PBE+D3(BJ) run on ordered GaAs0.75P0.25 (P-43m) finished: calculated smallest direct gap = 0.638 eV [experiment: GaAs0.75P0.25 (alloy, F-43m): band gap = 1.72 eV (film, photoluminescence)]
DFT-HSE06 run on In3SbS2Se4 (Cm) finished: calculated smallest direct gap = 1.173 eV
vdW-DF-cx run on B-tantalum pentoxide (C2/c) finished: calculated smallest direct gap = 3.286 eV [experiment: Ta2O5 (Amm2): band gap = 4.0 eV (powder, diffuse reflectance)]
GW (G0W0@PBE) run on cubic cesium lead bromide (Pm-3m), at a pressure of 4.5 GPa finished: calculated smallest direct gap = 1.579 eV
DFT-PBEsol run on GaSe (gallium selenide), isolated sheet, uniaxial Δa/a0 = +1.5%, with a the shortest lattice vector finished: calculated smallest direct gap = 2.075 eV
DFT-PBE run on Li2GeS3 (lithium metathiogermanate) (Cc), +2.25% [001]/[010] shear strain finished: calculated smallest direct gap = 2.370 eV
PBE0 run on Ta3NbO10 (Pm) finished: calculated smallest direct gap = 4.789 eV
PBE+U run on LaBi2O4Cl (P4/mmm), using the YBi2O4Cl cell parameters finished: calculated smallest direct gap = 1.672 eV [experiment: unstrained LaBi2O4Cl (P21/c): band gap = 2.79 eV (powder, optical absorption edge)]
PBE+D3(BJ)+SOC run on RbSnBr3 (rubidium tin bromide) (Pm-3m), (111) biaxial strain, ε∥ = +1%, ε⊥ = 0 finished: calculated smallest direct gap = 0.337 eV
DFT (LDA) run on ordered AgTa0.5Nb0.5O3 (R3), using the Na2TaNbO6 cell parameters finished: calculated smallest direct gap = 1.665 eV
HSE06@PBE run on CsBiF4 (R-3m), at a pressure of 1.5 GPa finished: calculated smallest direct gap = 6.090 eV
HSE06@PBE run on GaAlAsSb (R3m), -1% uniaxial strain along [0001] finished: calculated smallest direct gap = 1.042 eV
HSE06@PBE run on ferroelectric lithium tantalate, under biaxial strain of +2.4% in the (11-20) plane finished: calculated smallest direct gap = 5.553 eV [experiment: unstrained LiTaO3 (R3c): smallest direct gap = 4.9 eV (298 K)]
DFT-PBEsol run on MgCd2S3 (P63mc), at a pressure of 6 GPa finished: calculated smallest direct gap = 1.768 eV
GW (G0W0@PBE) run on FeSi-type ruthenium monosilicide, under biaxial strain of -1.5% in the (001) plane (remark: doubtful: the step to a band edge, which was taken from another method's bands, may not hold here) finished: calculated smallest direct gap = 0.514 eV [experiment: unstrained RuSi (P213): band gap = 0.31 eV (activated resistivity)]
DFT-PBE run on Zn3InScO6 (R3m) finished: calculated smallest direct gap = 1.284 eV
optB88-vdW run on Mo2Se3Te (P3m1) finished: calculated smallest direct gap = 1.103 eV [experiment: Mo2Se3Te (alloy, P63/mmc): optical gap = 1.42 eV (1 layer, photoluminescence peak)]
DFT-HSE06 run on brookite titanium dioxide (Pbca), under biaxial strain of +2.4% in the (001) plane finished: calculated smallest direct gap = 3.724 eV [experiment: unstrained TiO2 (brookite, Pbca): band gap = 3.23 eV]
DFT-HSE06 run on 2H-copper indium oxide (P63/mmc), uniaxial strain ∥ [0001]: +1% finished: calculated smallest direct gap = 2.591 eV
HSE06@PBE run on W3MoS3Se5 (P3m1) finished: calculated smallest direct gap = 1.941 eV
DFT-HSE06 run on ordered Mg0.375Zn0.625O (P3m1), P3m1 ordering, 38% unlike pairs finished: calculated smallest direct gap = 3.162 eV
DFT-r2SCAN run on ordered Ge0.5Si0.5C (P3m1) finished: calculated smallest direct gap = 3.544 eV
HSE06@PBE run on ordered Sn0.5Si0.5O2 (Ima2) finished: calculated smallest direct gap = 4.158 eV
rev-vdW-DF2 run on zinc-blende GaAs (F-43m), -1% biaxial strain in the (001) plane finished: calculated smallest direct gap = 0.200 eV [experiment: unstrained GaAs (F-43m): band gap = 1.43 eV (bulk)]